{"compound": "BeLi₂F₄", "space_group": "No. 148", "method": "PET-MAD (a learned potential that was trained on r2SCAN), at its own relaxed structure and not DFT's", "formation energy from the elements [eV/atom]": -3.35, "experiment": "formation enthalpy = -2274 kJ/mol (298 K)"}
{"compound": "rutile SnO₂", "space_group": "No. 136", "method": "GGA-PBE", "formation energy from the elements [eV/atom]": -1.61, "experiment": "formation enthalpy = -570 kJ/mol"}
{"compound": "Rh2Si", "space_group": "Pnma", "method": "GGA-PBEsol", "formation energy from the elements [eV/atom]": -0.77}
{"compound": "Ti3GeC2", "space_group": "P63/mmc", "method": "BEEF-vdW", "elastic modulus C33 [GPa]": 325, "elastic modulus C44 [GPa]": 132, "elastic modulus C66 [GPa]": 131}
{"compound": "ZnCs₂Ge₃Se₈", "space_group": "No. 19", "method": "vdW-DF2", "average volume per atom [Å3/atom]": 34.0, "experiment": "volume = 30.14 Å³/atom (293 K, diffraction)"}
{"compound": "inverse spinel NiFe2O4", "space_group": "Imma", "method": "r2SCAN+D3", "remark": "D3 may have made this false; with HSE06's ε∞", "maximum phonon frequency at Γ with the non-analytical term correction [1/cm]": 711}
{"compound": "α-Bi₂O₃", "method": "GGA-PBE", "formation energy from the elements [eV/atom]": -1.19, "experiment": "formation enthalpy = -574 kJ/mol (monoclinic, 298 K)"}
{"compound": "Na2Ti6O13", "space_group": "C2/m", "system": "on the r2SCAN structure", "method": "HSE06 with spin-orbit coupling", "calculated minimum vertical gap between the valence and conduction bands [eV]": 4.65, "experiment": "band gap = 3.5 eV (powder)"}